DFT results

TiHfSO [P3m1] by SevenNet-0 (machine-learned potential) (remark: without LO-TO splitting) => highest zone-center phonon frequency 387 cm⁻¹
ZnMgO$_2$ [Pmc2$_1$], +1.6% strain along [100], no Poisson relaxation by DFT (PBEsol) (remark: without LO-TO splitting) => highest zone-center phonon frequency 535 cm⁻¹
anatase-type SnO$_2$ by DFT (PBEsol) (remark: without LO-TO splitting) => highest zone-center phonon frequency 724 cm⁻¹ [expt.: SnO2 (rutile (cassiterite), P42/mnm): highest zone-centre phonon 773 cm⁻¹ (Raman)]
Heusler Zn$_2$AgAu by DFT (PBEsol) (remark: without LO-TO splitting) => highest zone-center phonon frequency 156 cm⁻¹
monoclinic InSe by r²SCAN+D3(BJ) (remark: without LO-TO splitting) => highest zone-center phonon frequency 222 cm⁻¹ [expt.: InSe (gamma (layered), R3m): highest zone-centre phonon 227 cm⁻¹ (Raman)]
SnS$_2$, 2D form by DFT-LDA (remark: without LO-TO splitting) => highest zone-center phonon frequency 361 cm⁻¹
Ta$_3$Hf$_2$C$_5$ [R$\bar{3}$m] by DFT (PBEsol) (remark: without LO-TO splitting) => highest zone-center phonon frequency 684 cm⁻¹
ZnCl$_2$, 2D form, in-plane ε$_{xx}$ = ε$_{yy}$ = +1% by revPBE+D3(BJ) (remark: without LO-TO splitting) => highest zone-center phonon frequency 272 cm⁻¹